DFT-PBEsol predicts that In$_5$PNSb$_3$ [R3m] has a density of states within about 0.2 eV of the Fermi energy of 0.194 states/eV per atom.
DFT-PBE gives an ultrathin sheet of HfVS$_4$ a density of states within about 0.2 eV of the Fermi energy of 0.461 states/eV per atom, a spin polarization around the Fermi energy of 94.41 % and a largest on-site spin moment of 1.060 μ_B.
DFT-PBEsol gives Nb$_2$CuAl [Pmmm] a density of states within about 0.2 eV of the Fermi energy of 0.651 states/eV per atom, a mean Fermi velocity ⟨v$_F$⟩ of 3.853 10⁵ m/s, an arithmetic mean of the Voigt and Reuss shear moduli of 57.30 GPa, a polycrystalline Young's modulus (Hill) of 154.1 GPa, a Poisson's ratio from the Hill-averaged bulk and shear moduli of 0.345 and a speed of sound (longitudinal, polycrystalline) of 5.708 km s⁻¹.
DFT-PBE predicts that TaWSSe$_3$ [P3m1] (biaxially strained by +1.5% in the (0001) plane, cell otherwise fixed) has a density of states within about 0.2 eV of the Fermi energy of 0.443 states/eV per atom.
DFT-r2SCAN predicts that RuPtInSb [Cm] (+2.4% biaxial strain in the (001) plane, other dimensions held) has a density of states within about 0.2 eV of the Fermi energy of 0.450 states/eV per atom, a strain-induced change in total energy of 20.70 meV atom⁻¹ and a mean in-plane normal stress in the tension-positive convention of 6.667 GPa.
Measurements on VN (Fm-3m) find a shear modulus of 159 GPa (isotropic average) and a Young's modulus of 380 GPa (cubic, 298 K). Measurements on VN (Fm-3m) find a C44 of 133 GPa (film, line-focus acoustic microscopy). Measurements on VN (cubic, Fm-3m) find a C11 of 530 GPa (epitaxial single-crystal film on MgO(001), 1.2 um thick, SAW velocity directional variation) and a C12 of 142 GPa (epitaxial single-crystal film on MgO(001), 2.6 um thick, SAW velocity directional variation). r2SCAN+rVV10 predicts that VN [Fm$\bar{3}$m] has a density of states within about 0.2 eV of the Fermi energy of 0.810 states/eV per atom, an arithmetic mean of the Voigt and Reuss shear moduli of 178.8 GPa, a polycrystalline Young's modulus (Hill) of 457.5 GPa, a second-order elastic constant C$_{11}$ of 681.8 GPa, a second-order elastic constant C$_{12}$ of 177.1 GPa and a second-order elastic constant C$_{44}$ of 141.6 GPa.
WC predicts that InBP$_2$ [P3m1] (with the lattice vectors of GaBP$_2$) has a density of states within about 0.2 eV of the Fermi energy of 0.184 states/eV per atom and a mean Fermi velocity ⟨v$_F$⟩ of 3.649 10⁵ m/s.
optB88-vdW gives InTaSe$_4$ [P$\bar{6}$m2] (at 2 gigapascals) a density of states within about 0.2 eV of the Fermi energy of 0.828 states/eV per atom.
DFT-PBE predicts that GeC [Pm] (+0.5% uniaxial strain along [100]) has a density of states within about 0.2 eV of the Fermi energy of 0.232 states/eV per atom.
revPBE gives Ca$_2$TiMnO$_6$ [P4/mmm] (at 4 gigapascals) (remark: not the ground state; doubtful) a density of states within about 0.2 eV of the Fermi energy of 0.051 states/eV per atom and a spin polarization around the Fermi energy of 97.68 %.
DFT-r2SCAN predicts that Ir$_2$Pd$_4$Ge$_2$Si [Pm] has a density of states within about 0.2 eV of the Fermi energy of 0.394 states/eV per atom.
PBEsol+D3(BJ) predicts that simple cubic Bi has a density of states within about 0.2 eV of the Fermi energy of 0.527 states/eV per atom and a mean Fermi velocity ⟨v$_F$⟩ of 17.53 10⁵ m/s.
LDA (VWN) gives RuSe$_2$ [P$\bar{3}$m1] a density of states within about 0.2 eV of the Fermi energy of 1.240 states/eV per atom and a mean Fermi velocity ⟨v$_F$⟩ of 2.882 10⁵ m/s.
DFT (LDA) predicts that Zr2Ti2NbN5 [C2/m] has a density of states within about 0.2 eV of the Fermi energy of 0.395 states/eV per atom.
PBEsol+SOC predicts that PbSiGe2 [R3m] (on the lattice of SnSiGe2) has a density of states within about 0.2 eV of the Fermi energy of 0.135 states/eV per atom.
rSCAN gives WMoSi$_4$ [Cmmm] (biaxially strained by +3% in the (100) plane, cell otherwise fixed) (remark: doubtful) a density of states within about 0.2 eV of the Fermi energy of 0.075 states/eV per atom.